Computed values

Within Boltzmann equation in r2SCAN, KP in P212121 is found to have a Wigner coherence term as a fraction of the total lattice thermal conductivity at 300 K (r2SCAN, Boltzmann transport) of 16.82 %, a ratio of maximum to minimum directional lattice thermal conductivity at 300 K from the Boltzmann transport equation with the r2SCAN functional of 1.99, a minimum principal component of κ_ph(300 K) from the BTE at the r²SCAN level of 0.81 W/(m·K), a mean relative spectral width of the phonon modes at 300 K from Boltzmann transport theory at the r²SCAN level of 3.18 % and a mean κ_lat at T = 300 K obtained by solving the phonon Boltzmann equation with r2SCAN force constants of 1.08 W/(m·K).
Within r2SCAN meta-GGA, GePd8Sn2 in P4/mmm is found to have a heat of formation of -0.51 eV/atom.
Within r2SCAN meta-GGA, Mo6Nb in R-3m is found to have a ρ of 9.96 g cm⁻³, a decomposition energy (negative if stable) of 1 meV atom⁻¹, a cohesive energy of 5.80 eV/atom and a DOS at E_F of 0.51 per eV per atom.
a (0001)-oriented Ir3Ni2Tb surface in P6/mmm (non-spin-polarized) was studied in r2SCAN meta-GGA, where its surface energy σ equals 2.51 J m-2.
Within r2SCAN meta-GGA, MgCd7O8 in P3m1 is found to have a lattice thermal conductivity κ_a at 300 K from r2SCAN BTE calculations of 5.51 W/(m·K), a r2SCAN lattice thermal conductivity κ_L in the b direction at 300 K from the phonon Boltzmann equation of 5.51 W/(m·K), a κ_L along c at 300 K (r2SCAN-BTE) of 7.66 W/(m·K), a r2SCAN BTE mean free path Λ_50 at 50% thermal conductivity accumulation at 300 K of 25.4 nm, a directionally averaged lattice thermal conductivity κ_l at 300 K for a monoisotopic composition (Peierls–Boltzmann equation, r2SCAN) of 6.39 W/(m·K) and a four-phonon contribution to the total scattering rate of heat-carrying phonons at 300 K (BTE, r2SCAN) of 18.7 %.
MnO6Sr2Ta in C2/m was studied in r2SCAN+U, where its heat of formation equals -3.09 eV/atom.
cesium scandium double molybdate (CsScMo2O8) in P-3m1 was studied in r2SCAN meta-GGA, where its shear modulus equals 19 GPa and its Young's modulus E equals 47 GPa.
Within r2SCAN meta-GGA, HfMoN2 in P63/mmc is found to have a net magnetic moment μ of 0.00 μB/atom.
Ge7InZr4 in Pmm2 was studied in r2SCAN meta-GGA, where its shear modulus equals 76 GPa and its Young's modulus E equals 187 GPa.
chalcopyrite copper thiogallate in I-42d was studied in r2SCAN meta-GGA, where its lattice thermal conductivity κ_a at 300 K from r2SCAN BTE calculations equals 10.58 W/(m·K), its r2SCAN lattice thermal conductivity κ_L in the b direction at 300 K from the phonon Boltzmann equation equals 10.58 W/(m·K), its κ_L along c at 300 K (r2SCAN-BTE) equals 12.04 W/(m·K), its r2SCAN BTE mean free path Λ_50 at 50% thermal conductivity accumulation at 300 K equals 217.7 nm, its directionally averaged lattice thermal conductivity κ_l at 300 K for a monoisotopic composition (Peierls–Boltzmann equation, r2SCAN) equals 11.14 W/(m·K) and its four-phonon contribution to the total scattering rate of heat-carrying phonons at 300 K (BTE, r2SCAN) equals 13.7 %. Measurements on it find a thermal conductivity of 9.3 W/(m K) (295 K).
Co2MnSn in Fm-3m (transition: Curie) was studied in r2SCAN linear response, where its mean-field T_C from linear-response exchange parameters equals 1174 K, its paramagnetic Curie temperature θ_p from linear-response theory equals 1002 K and its energy width of the spin-wave dispersion from a linear-response (LR) calculation equals 588 meV. In experiments on it, the Curie-Weiss temperature is 856 K (L2_1 Heusler, magnetic measurements).
Within HSE06 hybrid DFT, NaSrLaBr6 in P3 is found to have a volume of 29.5 Å3/atom.
Within r2SCAN meta-GGA, a (310)-oriented CdNi6Y12 surface in Im-3 is found to have a surface energy σ of 1.21 J m-2.
Within vdW-DF-cx, SSeTa5 in I4mm is found to have a net magnetic moment μ of 0.00 μB/atom.
Ba2CaTeO6 in Fm-3m (gap: own) was studied in r2SCAN, with independent particles, where its largest principal refractive index in the long-wavelength limit equals 1.95 and its E_0 (Wemple-DiDomenico model) equals 9.6 eV.
Within r2SCAN meta-GGA, Ge2Te3 in C2/m is found to have a ρ of 4.50 g cm⁻³, a decomposition energy (negative if stable) of 21 meV atom⁻¹ and a cohesive energy of 2.95 eV/atom.
Within r2SCAN meta-GGA, GaLi2Rh in F-43m is found to have a heat of formation of -0.49 eV/atom.
Within Boltzmann equation in the hybrid HSE06, CdNi2O4 in I41/amd is found to have a relative coherence contribution to the lattice thermal conductivity at 300 K (BTE, HSE06) of 5.00 % and an average phonon linewidth-to-frequency ratio at 300 K from the Boltzmann transport equation with HSE06 of 1.60 %.
YPtBr in P-3m1 was studied in r2SCAN meta-GGA, where its volume equals 27.4 Å3/atom.
Ca4In2N in I4_1/amd was studied in r2SCAN meta-GGA, where its bulk modulus equals 48 GPa.
Within r2SCAN+rVV10, the (0001) face of magnesium thioaluminate (MgAl2S4) in R-3m is found to have a surface energy σ of 0.12 J m-2.
Within Boltzmann equation in r2SCAN+rVV10, ordered ZnGe0.5Si0.5P2 in I-4 is found to have a Wigner coherence term as a fraction of the total lattice thermal conductivity at 300 K (r2SCAN, Boltzmann transport) of 0.30 %, a ratio of maximum to minimum directional lattice thermal conductivity at 300 K from the Boltzmann transport equation with the r2SCAN functional of 1.07, a minimum principal component of κ_ph(300 K) from the BTE at the r²SCAN level of 31.17 W/(m·K), a mean relative spectral width of the phonon modes at 300 K from Boltzmann transport theory at the r²SCAN level of 0.75 % and an average κ_lat (r2SCAN+vdW, 300 K) of 32.6 W/(m·K).
Within r2SCAN meta-GGA, NiGa2O4 in Imma is found to have a ρ of 6.18 g cm⁻³, a decomposition energy (negative if stable) of -36 meV atom⁻¹ and a cohesive energy of 4.96 eV/atom.
Within HSE06 with spin-orbit coupling where it matters, at 300 K, PtSbSi in Pbca is found to have an n-type DOS effective mass m_d* at the HSE06 level of 1.13 m0.